DFT results

When Al$_\text{Ga}$ in GaPt$_{4}$Zn$_{3}$ (space group C2/m, no. 12) (1 in 4) is calculated with DFT-r2SCAN, the lattice parameter a is 5.687 Å, the unit cell dimension b is 5.682 Å, the c lattice constant is 7.606 Å, the average distance from the impurity site to the 12 nearest atoms is 2.711 Å and the relative change in volume per atom is -0.156 %. When AlIr$_{2}$Zn (space group P4/mmm, no. 123) is calculated with DFT-PBEsol, the lattice parameter a is 4.228 Å, the c lattice constant is 2.996 Å, the ρ$_{calc}$ is 14.78 g/cm^3, the average nearest-neighbor distance is 2.591 Å and the Zn–neighbour distance averaged over the 8 closest atoms is 2.591 Å. When YRh2Sn (space group P4/mmm) is calculated with DFT-r2SCAN, the lattice parameter a is 4.472 Å and the c lattice constant is 3.619 Å. When Sb$_\text{Se}$ (next to 3 Zr) in Hf$_{2}$Se$_{2}$Te$_{4}$Zr (space group P3m1, no. 156) (1 in 8) is calculated with r2SCAN+D3(BJ), the lattice parameter a is 3.906 Å, the c lattice constant is 19.75 Å, the average distance from the impurity site to the 3 nearest atoms is 2.869 Å and the relative change in volume per atom is -0.176 %. We ran DFT-HSE06 on FGeSr (space group C2/m, no. 12) and found that its lattice parameter a is 7.078 Å, its unit cell dimension b is 4.089 Å, its c lattice constant is 9.038 Å, its ρ$_{calc}$ is 4.716 g/cm^3, its average nearest-neighbor distance is 2.533 Å and its Ge–neighbour distance averaged over the 3 closest atoms is 2.566 Å. We ran DFT-r2SCAN on AlIn$_{2}$N$_{3}$ (space group P3m1, no. 156) and found that its lattice parameter a is 3.391 Å and its c lattice constant is 16.69 Å. We ran DFT-r2SCAN on Pd substituting for Ir (site 2 of 3) in Sc3Ir2Ni (space group P-3m1) (1 in 12) and found that its lattice parameter a is 4.526 Å, its c lattice constant is 11.07 Å, its average distance from the impurity site to the 8 nearest atoms is 2.802 Å and its relative change in volume per atom is 0.390 %. When AgAlO$_{4}$Zn$_{2}$ (space group I$\bar{4}$2m, no. 121) is calculated with DFT-r2SCAN, the lattice parameter a is 4.817 Å and the c lattice constant is 8.354 Å. We ran DFT-r2SCAN on Fe$_\text{Co}$ in Co$_{4}$Ge$_{4}$Zr$_{3}$ (space group C2/m, no. 12) (1 in 12) and found that its lattice parameter a is 7.609 Å, its unit cell dimension b is 12.97 Å, its c lattice constant is 3.924 Å, its average distance from the impurity site to the 10 nearest atoms is 2.658 Å and its relative change in volume per atom is 2.089 %. We ran DFT-r2SCAN on Mn$_\text{Ni}$ in Ni$_{2}$Pt$_{9}$Rh (space group P4/mmm, no. 123) (1 in 8) and found that its lattice parameter a is 3.877 Å, its c lattice constant is 11.64 Å, its average distance from the impurity site to the 12 nearest atoms is 2.743 Å and its relative change in volume per atom is 0.404 %. When Bi$_\text{Sn}$ in Rh$_{3}$Sn (space group I4/mmm, no. 139) (1 in 8) is calculated with DFT-r2SCAN, the lattice parameter a is 4.011 Å, the c lattice constant is 7.596 Å, the average distance from the impurity site to the 12 nearest atoms is 2.826 Å and the relative change in volume per atom is 0.760 %. When Mn substituting for Fe in FeIr2Pt (space group I-4m2) (1 in 8) is calculated with DFT-r2SCAN, the lattice parameter a is 3.839 Å, the c lattice constant is 7.651 Å, the average distance from the impurity site to the 12 nearest atoms is 2.723 Å and the relative change in volume per atom is 0.185 %. We ran DFT-r2SCAN on Ga$_\text{Ge}$ (next to 1 Ge and 3 Sn) in CGe$_{3}$Sn$_{2}$ (space group Cm, no. 8) (1 in 18) and found that its lattice parameter a is 13.14 Å, its unit cell dimension b is 3.904 Å, its c lattice constant is 5.687 Å, its average distance from the impurity site to the 4 nearest atoms is 2.557 Å and its relative change in volume per atom is -0.168 %. When Cd$_\text{Zn}$ in ordered CaMg$_{0.5}$Zn$_{1.5}$ (space group R$\bar{3}$m, no. 166) (1 in 12) is calculated with DFT-r2SCAN, the lattice parameter a is 5.716 Å, the c lattice constant is 13.87 Å, the average distance from the impurity site to the 6 nearest atoms is 2.923 Å and the relative change in volume per atom is 1.584 %. When BeZn6S4Te3 (space group Cm) is calculated with DFT-r2SCAN, the lattice parameter a is 28.39 Å, the unit cell dimension b is 3.992 Å and the c lattice constant is 5.618 Å. We ran DFT-r2SCAN on C$_{7}$GeSi$_{7}$Sn (space group P3m1, no. 156) and found that its lattice parameter a is 3.200 Å and its c lattice constant is 21.69 Å. When In2Ga2N3As (space group P3m1) is calculated with DFT-r2SCAN, the lattice parameter a is 3.561 Å, the c lattice constant is 11.71 Å, the ρ$_{calc}$ is 6.276 g/cm^3, the average nearest-neighbor distance is 2.065 Å and the minimum interatomic distance is 1.928 Å. We ran DFT-r2SCAN on Ta$_\text{Ti}$ in CuPt$_{2}$Ti (space group I4/mmm, no. 139) (12.5% Ta) and found that its lattice parameter a is 3.924 Å, its c lattice constant is 7.451 Å, its average distance from the impurity site to the 12 nearest atoms is 2.737 Å and its relative change in volume per atom is 0.524 %. When Zn$_\text{Cu}$ in delafossite cuprous ferrite (25% Zn) is calculated with DFT-r2SCAN, the lattice parameter a is 3.022 Å and the average distance from the impurity site to the 2 nearest atoms is 1.806 Å. When In substituting for Ga in TiCoPdGa (space group F-43m) (1 in 8) is calculated with DFT-PBEsol (remark: doubtful), the lattice parameter a is 6.015 Å, the average distance from the impurity site to the 8 nearest atoms is 2.688 Å and the relative change in volume per atom is 1.765 %. We ran DFT-r2SCAN on Na substituting for Sn in Cu3Sn (space group P63/mmc) (1 in 6) and found that its lattice parameter a is 5.521 Å, its c lattice constant is 4.263 Å, its average distance from the impurity site to the 12 nearest atoms is 2.796 Å and its relative change in volume per atom is 0.216 %. When BaRuO3 (R-3m) is measured, a = 5.737, c = 21.593 Å (9-layer polytype, single crystal, 90 K, single-crystal X-ray diffraction). We ran DFT-r2SCAN on 9R-barium ruthenate (space group R$\bar{3}$m, no. 166) and found that its lattice parameter a is 5.751 Å and its c lattice constant is 21.55 Å. When At$_{4}$MgSn (space group C2/m, no. 12) is calculated with HSE06+D3, the lattice parameter a is 16.38 Å, the unit cell dimension b is 4.402 Å, the c lattice constant is 7.796 Å, the ρ$_{calc}$ is 6.548 g/cm^3, the average nearest-neighbor distance is 3.071 Å and the conventional-cell β is 117.5 deg. We ran DFT-PBEsol on Co$_{4}$NiPt$_{4}$ (space group I4/mmm, no. 139) and found that its lattice parameter a is 7.923 Å and its c lattice constant is 3.637 Å.